Simulation summary

compound & symmetry & case & functional & remark & result & experimental value \\
\hline
Sc$_{2}$WOs$_{3}$ & P6$_{3}$/mmc & (0001) surface & DFT-LDA & - & surface energy 2.8 J/m2 & - \\
BiGeO$_{4}$ & I4$_{1}$/a & - & r2SCAN+rVV10 & - & spin polarisation of the current, negative for the minority spin 0.00 %; root-mean-square Fermi velocity 2.10 10⁵ m/s; lowest plasma frequency of any direction 1.78 eV; resistivity times mean free path 32.4 10⁻¹⁶ Ω m²; resistivity times mean free path, along the best axis 31.8 10⁻¹⁶ Ω m²; resistivity times mean free path, along the worst axis 32.7 10⁻¹⁶ Ω m² & - \\
La$_{4}$Sn$_{5}$Ge$_{2}$ & P2/m & - & Eliashberg theory (on r2SCAN's linear response, with PBEsol's spin-orbit correction) & - & product of λ and the phonons' mean square energy in r2SCAN, with any correction for spin-orbit coupling 63 meV²; logarithmic mean energy of the phonons that couple in r2SCAN, with any correction for spin-orbit coupling 10.0 meV & - \\
Na$_{3}$SbSeS$_{3}$ & R3c & - & r2SCAN+rVV10 & - & density 3.22 g/cm³; energy above competing phases -1 meV/atom; cohesive energy 3.19 eV/atom & - \\
face-centered cubic Zr & - & no spin & r2SCAN meta-GGA & - & density 6.49 g/cm³; cohesive energy 5.61 eV/atom; states at Fermi level 1.431 per eV per atom & Zr (α, A3, P63/mmc): cohesive energy = 145.5 kcal/mol (heat of sublimation at 298 K); Zr (α, P63/mmc): density = 6.5 g/cm³ \\
2H-BaCoO$_{3}$ & - & - & r2SCAN+U & - & formation energy -2.0 eV/atom & - \\
AuHgCd2 & I4/mmm & - & r2SCAN meta-GGA & - & density 12.47 g/cm³; energy above competing phases 76 meV/atom; cohesive energy 1.58 eV/atom; states at Fermi level 0.28 per eV per atom & - \\
delta-NH$_{4}$Br & - & element: N, hole: whole & r2SCAN, with a whole hole & - & first inflection of the N K edge with a whole hole 405.1 eV; first peak of the N K edge with a whole hole 405.5 eV; cross-section at the first peak of the N K edge with a whole hole 7.723 Mb; tallest peak of the N K edge with a whole hole 405.5 eV & - \\
Sr$_{2}$AgO$_{3}$ & Immm & spin-orbit: if heavy & isotropic Eliashberg theory in r2SCAN & - & superconducting temperature by isotropic Eliashberg theory in r2SCAN, with any correction for spin-orbit coupling 0.0 K & - \\
MnSe & P6$_{3}$mc & - & HSE06 hybrid DFT & - & calculated least direct gap 3.33 eV & MnSe (P63mc): band gap = 3.5 eV (nanostructure, optical gap) \\
beta-B2O3 & Cmc21 & - & r2SCAN meta-GGA & without LO-TO splitting & highest zone-center phonon 1256 cm-1 & - \\
CsBa$_{3}$ & Fm-3m & - & r2SCAN+rVV10 & - & volume 71 Å³/atom & - \\
La$_{2}$Ti$_{4}$O$_{11}$ & P2$_{1}$ & gap: HSE06, wavelength: 589, thickness: 500 & r2SCAN meta-GGA & - & calculated Kane energy of the transition across the least direct gap 0.05 eV & - \\
Cs2In2O3 & Pnc2 & - & r2SCAN+rVV10 & - & change of the mean refractive index with pressure -3.59 10⁻³ per GPa; largest stress-optic coefficient 26.8 per TPa; largest acousto-optic figure of merit for longitudinal sound 29.33 10⁻¹⁵ s³/kg; largest Brillouin figure n⁷p²/ρv 81.2 10⁻⁹ m² s/kg & - \\
TbInF$_{4}$ & Pmc2$_{1}$ & - & r2SCAN meta-GGA & - & formation energy -3.5 eV/atom & - \\
zinc-blende GaAs & - & temperature: 300 & DFT (PBEsol) & - & lattice thermal conductivity along c at 300 K by the Boltzmann equation in PBEsol 38.06 W/(m K) & thermal conductivity = 44 W/(m K) (zincblende, 298 K) \\
NaBaTiNbO6 & R3m & - & HSE06 hybrid DFT & - & volume 13 Å³/atom & - \\
Lu$_{3}$Au$_{3}$Bi$_{4}$ & I-43d & - & r2SCAN, at 300 K with vibrations & - & volume at 300 K with vibrations by r2SCAN 25.43 Å³ per atom & - \\
H$_{2}$O & C222$_{1}$ & - & HSE06+D3 & - & formation energy -1.0 eV/atom & H2O (ice I (hexagonal), P63/mmc): formation enthalpy = -292.72 kJ/mol (273 K) \\
RbSbF$_{4}$ & Ama2 & - & HSE06 hybrid DFT & - & calculated band gap 5.8 eV & - \\
BaCaSi & P4/nmm & gap: HSE06, wavelength: 365, period: 100, width: 30, height: 150 & r2SCAN with the gap of HSE06, with independent particles & - & film's refractive index n at 365 nm 2.55; film's extinction coefficient k at 365 nm 2.53 & - \\
Be2AlF7 & P312 & - & r2SCAN meta-GGA & - & density 2.55 g/cm³; energy above competing phases 36 meV/atom; cohesive energy 5.35 eV/atom & - \\
FeAlN$_{2}$ & P-4m2 & (114) surface & r2SCAN meta-GGA & - & surface energy 2.1 J/m2 & - \\
Cs4Te3S3 & P21 & (010) surface & r2SCAN+rVV10 & - & surface energy 0.2 J/m2 & - \\